Calculated properties

[DFT (PBEsol)] ordered K₀.₅Rb₁.₅ZnSe₂ (Cm): volume = 30.8 Å³/atom
[DFT (PBEsol)] N4 Ti3 (Pnma): volume = 9.8 Å³/atom
[DFT (PBEsol)] ordered Mg₀.₄Cd₀.₆Te (I4̄m2): volume = 33.8 Å³/atom
[rVV10] As4 Se3 (R3̄m), at 4.5 gigapascals: volume = 22.1 Å³/atom
[rev-vdW-DF2] La1 Li1 Te2 (R3̄m): volume = 31.1 Å³/atom
[r²SCAN+SOC] Ag3 Pd1 (I4/mmm): volume = 16.6 Å³/atom
[rMS-RPBEl] HfSn3O8 (P-4m2), -0.5% uniaxial strain along [001]: volume = 14.1 Å³/atom
[r2SCAN meta-GGA] Ga1 Se2 Y3 (C2/m): volume = 24.7 Å³/atom
[r2SCAN meta-GGA] Ag2 Li1 Nb1 S1 Se3 (Cm): volume = 29.2 Å³/atom
[PET-MAD-S 1.6+D3(BJ) (machine-learned potential)] Bi1 F2 Se2 Y1 (Pm): volume = 20.4 Å³/atom
[SCAN] ordered BeMgS₀.₅Te₁.₅ (P4̄m2): volume = 25.1 Å³/atom
[PET-OMAD-S (machine-learned potential)] ordered MgGa₁.₅Al₀.₅O₄ (R3m): volume = 10.1 Å³/atom
[r2SCAN meta-GGA] Cu2 Sb1 Sn1 (P6̄m2): volume = 19.0 Å³/atom
[r2SCAN meta-GGA] Ag1 Al1 S2 (Pna2₁): volume = 21.3 Å³/atom; vs experiment: Ag1 Al1 S2 (P3m1): volume 18.14 Å³/atom (diffraction)
[MACE-MPA-0+D3(BJ) (machine-learned potential)] Al1 Cl7 Se1 (P1), at 6 gigapascals: volume = 21.8 Å³/atom; vs experiment: Al1 Cl7 Se1 (P1) at ambient pressure: volume 28.02 Å³/atom (diffraction)
[SevenNet-l3i5 (machine-learned potential)] Fe2 Ti3 Zn1 (P4/mmm), at 5 gigapascals: volume = 13.3 Å³/atom
[PET-OMAD-S (machine-learned potential)] 4H-SiC: volume = 10.4 Å³/atom; vs experiment: SiC (24-layer polytype, R3m): volume 10.37 Å³/atom (diffraction)
[BLYP] Na1 Se1 (Immm): volume = 27.4 Å³/atom
[PET-MAD-S 1.6 (machine-learned potential)] Pb1 S4 Te2 Zn5 (Cm): volume = 24.4 Å³/atom
[DFT (PBEsol)] In2 S8 Zn5 (I4̄m2): volume = 21.1 Å³/atom
[SOGGA] Cd1 F2 I2 Rb2 (I4/mmm), (001)-plane biaxial strain: -1.5%: volume = 27.1 Å³/atom
[r2SCAN meta-GGA] As1 Cd1 In1 S1 (R3m): volume = 27.1 Å³/atom
[r²SCAN+rVV10] Al2 Ge1 Se1 (I4̄2d): volume = 23.5 Å³/atom
[WC] Hf2 In1 Mo1 (P4/mmm), at 4 gigapascals: volume = 19.0 Å³/atom